At the r2SCAN level, BaAl2Ge (C2/m) shows a formation energy of -0.42 eV/atom. According to r2SCAN, Ti2TaC3 (Pnma) has a shear modulus of 221 GPa and a Young's modulus of 529 GPa. At the HSE06 level, NaLi3Sr2S4 (P3m1) shows a calculated least direct gap of 4.54 eV. According to r2SCAN, the (101) facet of Cu2OsRe3S8 (I-42m) has a surface energy of 0.75 J/m2. According to r2SCAN, Mn3PtGa2 (P-6m2) has a calculated band gap of 0.00 eV. According to r2SCAN+rVV10, Bi2B9S9 (P-3m1) has a formation energy of -0.41 eV/atom. According to r2SCAN, Fe3SnSi (Cm) has a formation energy of -0.13 eV/atom. At the r2SCAN+rVV10 level, HfSnWSe6 (P3m1) shows a formation energy of -0.75 eV/atom. At the r2SCAN level, the (01-12) facet of delafossite CuGaO2 shows an ionization potential of 4.92 eV. According to r2SCAN+rVV10, orthorhombic Bi2Se3 (Pnma) has a volume of 28.4 Å³/atom. As measured, it has a volume of 28.11 Å³/atom (diffraction). According to r2SCAN+rVV10, ordered Hg0.25Cd0.25Zn0.5Te (I-42m) has a volume of 31.2 Å³/atom. At the r2SCAN level, KMnGa3 (Pm-3m) shows a magnetic moment of 0.19 μB/atom. At the r2SCAN level, the (110) surface of alpha-MoSi2 (I4/mmm) shows a surface energy of 2.30 J/m2. At the r2SCAN level, Sr10Ni5O19 (C2/m) shows a bulk modulus of 122 GPa. At the r2SCAN level, YMn4C3 (P4/mmm) shows a density of 6.51 g/cm³, a cohesive energy of 5.01 eV/atom and a states at Fermi level of 0.397 per eV per atom. According to r2SCAN, LiCaFeN2 (P21/c) has a calculated least direct gap of 1.16 eV. According to r2SCAN+U, Ba3Fe6O6(AsO3)2(AsO4)2 (P-1) has a shear modulus of 21 GPa and a Young's modulus of 52 GPa. At the r2SCAN level, the (031) facet of Rh2O3 (Immm) shows a surface energy of 1.19 J/m2. At the r2SCAN+rVV10 level, Li4MnTe3 (P-3m1) shows a magnetisation with spins free to turn of 0.00 T and a net moment per magnetic atom with spins free to turn of 0.00 μB. According to r2SCAN, NbMnAuSnSi (Pmc2_1) has a magnetic moment of 0.00 μB/atom. According to PBEsol, MgV2Pd2 (I4/mmm) has a density of 7.74 g/cm³, an energy above competing phases of 104 meV/atom and a states at Fermi level of 0.89 per eV per atom. According to r2SCAN, CuZr2O5 (P2_1/c) has a volume of 11.4 Å³/atom. At the r2SCAN+rVV10 level, Au4PCl (P-1) shows a density of 11.40 g/cm³, an energy above competing phases of 68 meV/atom, a cohesive energy of 3.51 eV/atom and a states at Fermi level of 0.21 per eV per atom. According to r2SCAN, D024 ZrPt3 (P63/mmc) has a volume of 16.3 Å³/atom. In the lab, ZrPt3 (Pm-3m) shows a volume of 15.88 Å³/atom (diffraction).